Simulation summary

| Formula | Space group | Case | Theory | Remark | Calculated band gap [eV] | measured |
|---|---|---|---|---|---|---|
| Al2InScN4 | C2/m, no. 12 | - | vdW-DF-cx | - | 1.9 | - |
| TeSe3O12 | P2, no. 3 | - | HSE06 | - | 2.8 | - |
| Pd3TeS3Se2 | P3m1 | on the lattice of Pt3TeS3Se2 | HSEsol | - | 0.0 | - |
| Lu2S2Se | Immm | - | HSE06 | - | 2.7 | - |
| SnPbSr2O6 | P21/c, no. 14 | - | HSE06 | - | 2.4 | - |
| MoHfSi | P-62m, no. 189 | - | PBEsol | - | 0.0 | - |
| GeSi2 | I41/amd, no. 141 | - | r²SCAN | - | 0.7 | - |
| alpha-rhombohedral B | - | under uniaxial strain of +1.5% in the [11-20] direction, other dimensions fixed | WC | - | 1.6 | unstrained B (β-rhombohedral, R-3m): band gap = 1.5 eV (approximate) |
| AlPSiS | P3m1 | on the lattice of AlAsSiS | r2SCAN+D3(BJ) | - | 1.4 | - |
| AlBaSiN3 | P21, no. 4 | - | HSEsol | - | 4.0 | - |
| Ta2Pb | I4/mmm | - | LDA+SOC | - | 0.0 | - |
| MgBa2SeO6 | Fm-3m, no. 225 | - | r²SCAN | - | 1.4 | - |
| Zn3Hg4CdS8 | R3m, no. 160 | - | HISS+SOC | - | 1.5 | - |
| B2PAs | P-4m2, no. 115 | under biaxial strain of +0.75% in the (100) plane | DD-r2SCANH | - | 1.8 | - |
| GaAl3Bi4 | P-4m2 | on the lattice of GaAl3Sb4 | sX-LDA | doubtful: the gap is so narrow that the bands may be crossed or inverted | 0.1 | - |
| Zn2CuZr3 | P4/mmm, no. 123 | - | WC | - | 0.0 | - |
| AlGa3BP5 | R3m, no. 160 | [11-20] axis strained uniaxially by -0.75% | r2SCANh | - | 1.6 | - |
| PtPdNi2Si2 | P4mm | +0.8% uniaxial strain along [001] | LAK | - | 0.0 | - |
| ordered Cd0.6Zn0.4S | R3m, no. 160 | - | PBEsol+D3(BJ) | - | 1.1 | - |
| ScTaN2O | Fmm2 | - | SCAN | - | 1.8 | - |
| chalcopyrite MgSiP2 | I-42d | -1.5% uniaxial strain along [001] | DD-r2SCANH | - | 2.1 | unstrained MgSiP2 (I-42d): band gap = 2.2 eV |
| LaY2In | P4/mmm | - | HSE12s | - | 0.0 | - |
| 10H-ZnS | - | under biaxial strain of -0.8% in the (0001) plane | HSEsol | - | 3.3 | unstrained ZnS (zincblende, F-43m): band gap = 3.7 eV (300 K) |
| Cu4La4O4SSe3 | P4mm, no. 99 | - | DD-RSH-CAM+SOC | - | 3.2 | - |